At the HSE06@PBE level, a (100) slab of rutile germanium dioxide (13.3 Å film) shows a calculated bandgap energy of 3.8 eV. As measured, bulk GeO2 (rutile, P42/mnm) has a band gap of 4.68 eV.

According to PBE+D3, a sheet of CaBiS2F (P4/nmm) (2 layers) has an ionization potential (IP) of 4.9 eV.

According to r2SCAN, the (010) surface of Al4P3As (Cm) (5.9 Å film) has a calculated smallest direct gap of 0.660 eV.

According to PBE+D3(BJ), the point defect As_Se in ReMoS3Se (P3m1, #156) (1 in 4) (remark: doubtful: the cells may differ in a second way, such as a distortion that only some of them made, so their differences needn't come from the stated change) has a DOS near E_F (about ±0.4 eV) of 0.266 states/eV per atom.

According to SevenNet-l3i5 (machine-learned potential), SnHf3Ge2Si2O16 (C2, #5) has a bulk modulus B of 209 GPa.

At the LDA level, a (100) slab of AlMgB4 (Immm, #71) (4.6 Å film) shows a vacuum work function of 4.9 eV.

According to PBE, the (100) surface of CuInSe2 (Pmn21) (8.3 Å film) has a mean nearest-neighbor separation of 2.456 Å, a distance between the top and bottom atomic planes of the slab of 6.779 Å and a shortest interatomic distance of 2.370 Å.

According to LDA, MoCr2Ge6 (C222) has a cell volume per atom of 14 Å³/atom.

According to r2SCAN, a sheet of α-GeSe (Pnma) (2 layers) has an electron affinity of 3.5 eV. Experimentally, GeSe (Pnma) has an electron affinity of 4.27 eV (ionisation energy less the band gap).

At the PBEsol level, AlScBiLaO6 (I-4, #82) shows a density of 7.266 g/cc, a mean nearest-neighbor separation of 2.025 Å, a mean bond length at the La site for 8-fold coordination of 2.610 Å and a mean bond length at the Bi site for 8-fold coordination of 2.589 Å.

At the PBEsol level, the (10-10) surface of Pd6GeSi2 (P-62m) (5.7 Å film) shows a DOS near E_F (about ±0.2 eV) of 0.313 states/eV per atom.

According to r2SCAN+D3(BJ), a 2D form of ordered In0.5Ga0.5Se (Cm, #8) (1 layer) has a mean nearest-neighbor separation of 2.511 Å, a z_max − z_min of the atomic positions of 3.278 Å, a lattice parameter a of 3.876 Å and a length of lattice vector b of 10.49 Å.

At the PBE0 level, ZnK6Se4 (P6_3mc, #186) shows a calculated bandgap energy of 3.2 eV.

According to vdW-DF2, Cd2ZnCaO4 (P-42m, #111) has a formation enthalpy of -1.9 eV/atom.

At the PBE level, a neutral S vacancy (next to 1 Al) in RbAlHf2S5O (Cm) (30-atom cell, from the pure elements) shows a ΔE_f of 3.1 eV.

At the PBE level, ordered GaSb0.5P0.5 (P-4m2, #115) (remark: doubtful: it includes the strain energy of another functional's geometry) shows a formation energy referenced to the F-43m phases of GaSb and GaP of 66.03 meV per atom.

According to r2SCAN, a (001) slab of TaSTe (I-4m2, #119) (10.4 Å film) (remark: doubtful: it includes the strain energy of another functional's geometry) has a γ_surf of 0.3 J m-2.

According to WC, O substituting for N (site 2 of 4) in TiMoN2 (P3m1) (25% O) (remark: doubtful) has a total spin magnetic moment of the cell of 0.001 μ_B.

At the revPBE level, a (110) slab of rock-salt sodium chloride (11.9 Å film) (remark: doubtful: it includes the strain energy of another functional's geometry) shows a γ_surf of 0.2 J m-2. When NaCl (Fm-3m) is measured, the surface energy is 0.3 J/m² (experimental).

At the LDA level, the point defect Cd_Hg in HgCu2Br4 (I-42m, #121) (1 in 5) shows a calculated maximum gap around the Fermi energy of 0.505 eV and a calculated occupied-unoccupied gap of 0.090 eV.

At the r2SCAN level, a (010) slab of HfTi2CN2 (Imm2, #44) (4.3 Å film) shows a γ_surf of 1.7 J m-2.

According to rev-vdW-DF2, PbGeSe2 (I4_1/amd, #141) has a cell volume per atom of 26 Å³/atom.

At the PBEsol level, ordered In0.2Al0.8P0.4As0.6 (R3m, #160) shows a hole effective mass m_h* harmonically averaged over directions of 0.253 m_e, a polycrystalline shear modulus in the Voigt-Reuss-Hill approximation of 38.39 GPa, an aggregate Young's modulus Y (VRH) of 98.08 GPa, a c11 of 131.6 GPa and a c12 of 47.46 GPa.

According to PBE, a (11-20) slab of IrRu (P-6m2, #187) (8.1 Å film) has a vacuum work function of 4.8 eV.

According to PBEsol, a neutral Bi vacancy (site 1 of 2) in NiBi2SnO6 (R3) (30-atom cell) has an average outward breathing displacement of the defect's nearest neighbours of 0.324 Å and a max. displacement of host atoms of 0.690 Å.

According to rev-vdW-DF2, gamma-CuTi-type AgZr has a DOS near E_F (about ±0.2 eV) of 0.575 states/eV per atom and a mean Fermi velocity ⟨v_F⟩ of 4.887 10⁵ m/s.

At the PBE level, Se17Cl (C2, #5) shows a calculated maximum gap around the Fermi energy of 0.305 eV and a calculated occupied-unoccupied gap of 0.000 eV.

According to PBE, the point defect Y_Ca in calcium oxide (CaO) (I4/mmm, #139) (under +3% of biaxial strain in the (001) plane, 1 in 16) has a calculated maximum gap around the Fermi energy of 3.417 eV and a calculated occupied-unoccupied gap of 0.000 eV. Experiment gives undoped CaO (Fm-3m) a band gap of 6.9 eV (direct, optical).

At the SevenNet-0 (machine-learned potential) level, the point defect Se_i^× in Cu2OSe (P-4m2, #115) (32-atom cell, from the pure elements) shows a ΔE_f of 0.7 eV.

At the PBEsol level, β-nickel diarsenide shows a lattice parameter a of 4.662 Å, a length of lattice vector b of 5.757 Å and a lattice parameter c of 3.573 Å. In the lab, it shows a = 4.758, b = 5.795, c = 3.545 Å (diffraction, on the paper's own axes).

At the PET-OMat-S (machine-learned potential) level, a (001) slab of monoclinic Cr3S4 (5.4 Å film) shows a γ_surf of 1.0 J m-2.

According to PBE, the point defect V_Li^× in ilmenite-type lithium tantalate (40-atom cell) has an average outward breathing displacement of the defect's nearest neighbours of 0.090 Å and a max. displacement of host atoms of 0.199 Å.